1. scheelite-type YVO4, +1.2% biaxial strain parallel to (100): OFR2 hole mass (harmonic mean over directions) 2.242 m_e
2. CuCo5 [Cmmm], +1.5% biaxial strain parallel to (100): MACE-MPA-0 (machine-learned potential) energy relative to the unstrained cell 3.432 meV/atom, mean in-plane stress, positive in tension 3.152 GPa
3. TaWMoS6 [Cm]: rev-vdW-DF2 formation energy -1.1 eV per atom
4. U2Cu4P5 [I4/mmm]: DFT (r2SCAN) density of states within about 0.4 eV of the Fermi level 0.558 states/eV per atom, spin polarisation near the Fermi level 51.35 %, largest spin moment on one atom 2.015 μB
5. FrKMnF5 [Pmmm], +5.4% shear strain between [001] and [100]: DFT (r2SCAN) largest spin moment on one atom 3.408 μB, energy relative to the unstrained cell 2.821 meV/atom, shear stress 0.856 GPa
6. AuNi4In [P-6m2]: SevenNet-l3i5 (machine-learned potential) elastic constant C11 176.4 GPa, elastic constant C12 182.7 GPa, elastic constant C13 70.78 GPa, elastic constant C33 286.9 GPa, elastic constant C44 13.74 GPa
7. RaPtCl6 [R-3m], +0.75% biaxial strain in the (0001) plane: hybrid DFT (HSE06) onset of strong absorption (10 per μm) 3.613 eV, reflectance at 589 nm 12.13 %, refractive index at 589 nm 2.069, extinction coefficient at 589 nm 0.000, refractive index at 193 nm 1.634, extinction coefficient at 193 nm 0.702
8. CdZn3S2Se2 [Pmm2]: DFT-PBEsol volume 22 Å³ per atom
9. Ga3AlPAs3 [Pmm2], uniaxial [100] strain of +3%, laterally clamped: r2SCANh theoretical band gap 1.7 eV
10. Sn2S3Se, sheet: HSEsol ionization potential 6.9 eV
11. C16H14IN3S2 [P1]: HSE06+D3(BJ) mean electron effective mass 3.31 electron masses
12. normal spinel Mg2SnO4: DFT-PBEsol volume 11 Å³ per atom
13. WTa2VC3 [R3m]: AM05 (remark: doubtful: it includes the strain energy of another functional's geometry) formation energy -0.4 eV per atom
14. cubic perovskite BaNiO3 [Pm-3m], on the lattice of SrNiO3: MN15-L (remark: doubtful) spin polarisation near the Fermi level -75.05 %
15. RuAgF6 [R-3], +2.4% uniaxial strain along [0001]: SCAN (remark: doubtful: the run may have ended in a false, metastable or unconverged electronic or spin state) largest spin moment on one atom 0.369 μB
16. Mn3Ga [Pm-3m]: revTPSS net magnetic moment 1.3 μB per atom [observed: Mn3Ga (D0_22, I4/mmm): saturation moment per atom 0.1 μB]
17. ε-Fe3Ge, -3.6% biaxial strain parallel to (0001): MS2 density of states within about 0.2 eV of the Fermi level 0.497 states/eV per atom, spin polarisation near the Fermi level -9.78 %, largest spin moment on one atom 2.184 μB, energy relative to the unstrained cell 46.42 meV/atom, mean in-plane stress, positive in tension -19.45 GPa [observed: unstrained Fe3Ge (hexagonal kagome, Mn3Sn type, P63/mmc): ordered moment 2 μB (for Fe)]
18. Ag2BiSbS2Cl4 [Amm2]: r2SCAN+D3(BJ) formation energy -0.7 eV per atom
19. VTi4S6Se4 [P3m1], using the VSn4S6Se4 cell parameters: r2SCAN+rVV10 net magnetic moment 0.1 μB per atom
20. Li2PdAl [F-43m]: hybrid DFT (HSE06) density of states within about 0.2 eV of the Fermi level 0.308 states/eV per atom, mean Fermi velocity 10.27 10⁵ m/s
21. PdAuIn4 [P4/mmm]: DFT-PBEsol volume 22 Å³ per atom
22. La2Te2S [R-3m]: rev-vdW-DF2 volume 35 Å³ per atom
23. TaPtCoZn [F-43m]: rMS-RPBEl (remark: not the ground state) density of states within about 0.2 eV of the Fermi level 0.204 states/eV per atom, mean Fermi velocity 3.489 10⁵ m/s, spin polarisation near the Fermi level 60.28 %, largest spin moment on one atom 1.678 μB
24. HfO2 [P4_2/nmc]: WC theoretical band gap 4.7 eV [observed: HfO2 (phase not stated): band gap 6.0 eV (gate oxide)]
25. ScBiO2 [R-3m]: DFT (r2SCAN) formation energy -2.6 eV per atom
26. Y4IrSe3 [Cmmm]: SevenNet-0 (machine-learned potential) bulk modulus 70 GPa
27. Be2Zn3S4Te [R3m]: DFT (r2SCAN) density 4.078 g/cm³, mean distance to the nearest neighbour 2.269 Å, lattice constant a 3.779 Å, lattice constant c 46.42 Å, mean distance from the Be site to its first shell of neighbours 2.284 Å
28. VCuCd2 [P4/mmm], using the VCuGa2 cell parameters: DFT-PBEsol transverse speed of sound in a polycrystal 2.681 km/s, elastic Debye temperature 381.2 K
29. K4Ag3AuZr2S8 [C2], uniaxial [001] strain of +1.6%, laterally clamped: PBE0-1/3 theoretical smallest direct gap 3.842 eV
30. Sn2SeO5 [P-42_1c]: DFT (LDA) (remark: doubtful: it includes the strain energy of another functional's geometry) formation energy -1.2 eV per atom
31. YbMnIn5 [P4/mmm]: r2SCAN+SOC (remark: 4f moments left out) density of states within about 0.2 eV of the Fermi level 0.374 states/eV per atom, largest spin moment on one atom 3.740 μB, largest orbital moment on one atom, in size 0.004 μB
32. MoReS4, two-dimensional crystal: DFT-PBEsol work function 4.5 eV